First-principles data

Q: What does rVV10 give for C20H16Br4FeS8Se8 [P-1] (-0.8% biaxial strain in the (010) plane)?
A: The total magnetic moment per atom is 0.08 μB/atom.

Task: estimate the HSE06 result for Co1 Ir3 [I4/mmm] (-1% uniaxial strain along [001]).
Answer: total magnetic moment per atom 0.68 μB/atom

Task: estimate the LDA result for Co1 Mn1 [P3m1] (+2.4% biaxial strain in the (10-10) plane).
Answer: total magnetic moment per atom 0.65 μB/atom

Task: estimate the PBEsol result for NdPd2Sn2 [I4/mmm] (-3% uniaxial strain along [100], other dimensions held).
Answer: total magnetic moment per atom 0.72 μB/atom

Task: estimate the HISS result for Li3NpS4 [Fmmm].
Answer: total magnetic moment per atom 0.25 μB/atom

Q: What does PBEsol give for Al3 Mn2 Zn3 [Pmmm]?
A: The total magnetic moment per atom is 0.59 μB/atom.

Q: What does HSE06 give for ordered MgMnS1.5Se0.5 [Cm] (+3% uniaxial strain along [001])?
A: The total magnetic moment per atom is 0.00 μB/atom.

Task: estimate the r2SCAN result for Au1 Eu1 [Cmcm] (+0.8% biaxial strain in the (001) plane).
Answer: total magnetic moment per atom 3.64 μB/atom

Task: estimate the PBEsol result for Cu1 O8 S2 Zn1 [C2/m].
Answer: total magnetic moment per atom 0.08 μB/atom

Q: What does r2SCAN give for ordered MnGa0.25Al0.75 [Pmmm] (spins alternating (010) planes)?
A: The total magnetic moment per atom is 0.00 μB/atom.

Task: estimate the PBEsol result for AlB2-type CrB2 (+1% uniaxial strain along [0001], other dimensions held).
Answer: total magnetic moment per atom 0.00 μB/atom

Task: estimate the rMS-RPBEl result for Co1 O3 Zr1 [R-3].
Answer: total magnetic moment per atom 0.60 μB/atom

Task: estimate the PBEsol result for B2 Fe1 Pd1 [Imma].
Answer: total magnetic moment per atom 0.19 μB/atom

Task: estimate the WC result for L12 FePt3 [Pm-3m] (remark: not the ground state).
Answer: total magnetic moment per atom 1.08 μB/atom
In the lab, Fe0.25Pt0.75 (alloy, Fm-3m) shows a saturation moment per atom of 0.94 μB (4.2 K, magnetization).

Task: estimate the r2SCAN result for Br6 K1 Mn1 [R-3] (remark: doubtful).
Answer: total magnetic moment per atom 0.38 μB/atom

Q: What does HSE06 give for ordered NbVRuAl0.75Ga0.25 [P-43m]?
A: The total magnetic moment per atom is 0.75 μB/atom.

Q: What does LDA give for S2 V1 [R3m] (at 0.5 GPa)?
A: The total magnetic moment per atom is 0.18 μB/atom.

Task: estimate the optB86b-vdW+SOC result for Co1 Mn1 Si2 Ti1 [I-4m2].
Answer: total magnetic moment per atom 0.50 μB/atom

Task: estimate the r²SCAN+SOC result for Al3 Co1 Hf2 [P63/mmc].
Answer: total magnetic moment per atom 0.28 μB/atom

Task: estimate the optPBE-vdW result for Ce1 In1 Li2 [Fm-3m].
Answer: total magnetic moment per atom 0.25 μB/atom

Task: estimate the HISS result for S3 Se1 V1 Zr1 [Pm] (-0.75% uniaxial strain along [010]) (remark: doubtful: the run may have ended in a false, metastable or unconverged electronic or spin state).
Answer: total magnetic moment per atom 0.20 μB/atom

Task: estimate the LDA result for Bi1 Cl6 Mn1 Rb1 [P312].
Answer: total magnetic moment per atom 0.56 μB/atom

Q: What does LDA give for CoPt [P-3m1]?
A: The total magnetic moment per atom is 1.03 μB/atom.
In the lab, CoPt (L1_0, P4/mmm) shows a saturation moment per atom of 0.95 μB (sample only partially ordered, neutron diffraction).

Task: estimate the HSE06 result for Gd1 Pd2 Si2 [I4/mmm] (-4.5% uniaxial strain along [001]).
Answer: total magnetic moment per atom 1.42 μB/atom

Task: estimate the rVV10 result for B2 UBi.
Answer: total magnetic moment per atom 1.50 μB/atom

Task: estimate the v2-sregTM result for Ir1 Mn2 O4 [Imma] (Imma order with 62% unlike pairs) (remark: not the ground state).
Answer: total magnetic moment per atom 1.05 μB/atom

Task: estimate the PBEsol+SOC result for ordered MnS0.5Te0.5 [Pmc21].
Answer: total magnetic moment per atom 2.44 μB/atom

Task: estimate the rev-vdW-DF2 result for Mo3 S2 Se6 V1 [P3m1].
Answer: total magnetic moment per atom 0.02 μB/atom

Task: estimate the PBEsol result for La1 Mn2 N1 Si2 [Cmmm].
Answer: total magnetic moment per atom 0.00 μB/atom

Q: What does HSE06 give for Cu1 Ni2 [Immm]?
A: The total magnetic moment per atom is 0.59 μB/atom.

Q: What does r2SCAN give for Cu1 F8 Fe2 Sr1 [Cmmm]?
A: The total magnetic moment per atom is 0.75 μB/atom.

Task: estimate the PBEsol result for Co1 Cu1 Pd1 Pt1 [P4mm] (spins up-up-down).
Answer: total magnetic moment per atom 0.24 μB/atom